Calculations on ordered Ta0.5Nb0.5W3 in P4/mmm, #123 (biaxially strained by +3% in the (001) plane) with r²SCAN (remark: doubtful: the k-mesh, or the interpolation on it, may be too coarse) yield a density of states within about 0.2 eV of the Fermi level of 0.380 states/eV per atom.
Calculations on Lu4Co2NiZn in R-3m (on the lattice of Sc4Co2NiZn) with SevenNet-l3i5 (machine-learned potential) yield a bulk modulus of 157 GPa.
Calculations on Sc2SSe2 in R3m, #160 with HSE06+D3(BJ) yield a mean electron mass of 0.58 electron masses.
With r²SCAN, we obtain for TiNbN in P4/nmm, #129 a density of 6.711 g/cm³, a mean distance to the nearest neighbour of 2.109 Å, a lattice constant a of 2.944 Å, a lattice constant c of 8.835 Å and a mean distance from the Ti site to its 5 nearest neighbours of 2.088 Å.
Calculations on cadmium oxide (CdO) in Pm-3m, #221 (at 6 GPa) with GGA-PBEsol yield a volume of 11.6 Å³ per atom. Experimentally, CdO (Fm-3m) at ambient pressure has a volume of 12.95 Å³/atom (diffraction).
Calculations on Sr2PtAuGa12 in I4/mmm (+1% biaxial strain in the (100) plane) with r²SCAN+SOC yield a density of states within about 0.4 eV of the Fermi level of 0.270 states/eV per atom.
With r²SCAN, we obtain for AgCu3Au3In in P-6m2, #187 (at 3 GPa) a theoretical band gap of 0.00 eV.
With PBEsol+DMFT, we obtain for ZrNi2Ge in P63/mmc a largest lasting moment of a d shell in the paramagnet of 0.076 μB, a largest instantaneous moment of a d shell of 1.016 μB and a mass enhancement of the quasiparticles of 1.215.